BaBrI (Pnma) by TASK => computed energy gap 5.22 eV [measured: band gap = 5.58 eV (measured exciton peak)]